Calculated properties

According to MACE-MPA-0 (machine-learned potential), indium manganese zinc fluoride (In2MnZnF6) (Fm-3m, no. 225) (-1% uniaxial strain along [110]) has a volume per atom of 15.5 A^3/atom.
At the rSCAN level, hexagonal close-packed Ti (remark: doubtful: the average over energy may be far from the value at the Fermi level itself, and can even change the other way) shows a density of states N(E) averaged over approximately E_F ± 0.2 eV of 0.956 states/eV per atom.
According to HSE12, Al5N3O3 (Pmm2, no. 25) has a calculated E_gap of 5.50 eV.
According to DFT-PBEsol, Ti3MoIr2 intermetallic (P-3m1, no. 164) has a density of states N(E) averaged over approximately E_F ± 0.4 eV of 0.355 states/eV per atom.
At the rev-vdW-DF2 level, 1T-NbS2 (+2.4% uniaxial strain along [1-100], other dimensions held) shows a calculated E_gap of 0.00 eV. Experimentally, unstrained NbS2 (2H, P63/mmc) has a band gap of 0 eV (a metal, no gap).
According to M08-SO, GaAlPAs (Pmm2, no. 25) (at 1.5 GPa) has a calculated direct band gap of 3.898 eV.
According to DFT-PBEsol, Cu8In3Sn intermetallic (R3m, no. 160) has a density of states N(E) averaged over approximately E_F ± 0.4 eV of 0.245 states/eV per atom.
According to DD-PBE0, NOIF4 (I4cm, no. 108) (at 1 GPa) has a calculated direct band gap of 2.451 eV.
At the rev-vdW-DF2 level, SO2 (Fm-3m) shows a volume per atom of 9.8 A^3/atom. As measured, SO2 (Aea2) has a volume of 18.45 Å³/atom (143 K, diffraction).
At the DFT-r2SCAN level, cobalt nickel vanadium sulfide (Co4NiVS8) (R3m, no. 160) (+2% biaxial strain in the (0001) plane) shows an out-of-plane strain ε_⊥ for the (0001) orientation of -1.492 %.
At the DFT (LDA) level, CoPtAl2 intermetallic (P2_1, no. 4) shows a density of states N(E) averaged over approximately E_F ± 0.2 eV of 0.752 states/eV per atom and a maximum site-projected spin moment of 0.000 μ_B.
At the PET-OMAD-S (machine-learned potential) level, Pb3SnS2Se2 (Pmm2, no. 25) (+1.5% uniaxial strain along [100]) shows a volume per atom of 26.7 A^3/atom.
According to DFT-HSE06, LaTiNO2 (Pmma, no. 51) has a calculated direct band gap of 1.810 eV.
At the WC level, zirconium tungsten carbide (Zr4WC4) (I4/m, no. 87) shows a density of states N(E) averaged over approximately E_F ± 0.2 eV of 0.415 states/eV per atom.
At the PBEsol+D3(BJ) level, Mg4In3Sn intermetallic (P4/mmm, no. 123) (remark: doubtful) shows a density of states N(E) averaged over approximately E_F ± 0.2 eV of 0.395 states/eV per atom.
At the DFT-r2SCAN level, HfTa2W8 intermetallic (C2/m, no. 12) (+1.5% uniaxial strain along [001]) shows a maximum first-shell bond length around tantalum of 3.257 Å and a strain averaged over the two transverse directions of -0.456 %.
According to DFT-PBEsol, α-Sr2VO4 (I4/mmm, no. 139) (+1.5% biaxial strain in the (001) plane, other dimensions held) has a density of states N(E) averaged over approximately E_F ± 0.2 eV of 0.379 states/eV per atom, a spin polarization near the Fermi level of 84.60 %, a maximum site-projected spin moment of 0.760 μ_B, an E_strained − E_unstrained of 5.776 meV/atom and a mean biaxial stress (tension positive) of 4.681 GPa.
At the Stillinger-Weber (force field) level, CdZn3S3Se (Amm2) (remark: without LO-TO splitting) shows a highest Γ-point phonon frequency of 449 1/cm.
According to r2SCAN+D3(BJ), TaPt4S7Se3 (P3m1, no. 156) has a volume per atom of 19.8 A^3/atom.
According to PBEsol+DMFT, Fe5BSi2 (I4/mcm, no. 140) has a long-time d-shell moment in the paramagnet (maximum over sites) of 1.019 μ_B, a largest instantaneous d-shell magnetic moment of 1.948 μ_B and a quasiparticle mass enhancement 1/Z of 2.186.
At the vdW-DF2 level, Sr2GaO3Br (P4/nmm) (at 9 GPa) shows a calculated E_gap of 2.67 eV.
According to evGW0@r2SCAN, Pt2Ge2TeSe (P2_1, no. 4) (+2% uniaxial strain along [010]) has a calculated E_gap of 0.75 eV.
According to DFT-r2SCAN, cadmium bismuth phosphide (CdBiP) (C2, no. 5) has a mass density of 6.942 g/cm3, an average nearest-neighbor distance of 2.505 Å, a lattice parameter along the a axis of 4.824 Å, a unit-cell edge length b of 11.76 Å, a cell parameter along the c axis of 6.360 Å and a β angle of the conventional unit cell of 110.9 deg.
According to PBE0-1/3, magnesium gold indium sulfide (Mg2AuInS4) (I-42m, no. 121) (+2% biaxial strain in the (001) plane) has a calculated direct band gap of 3.446 eV.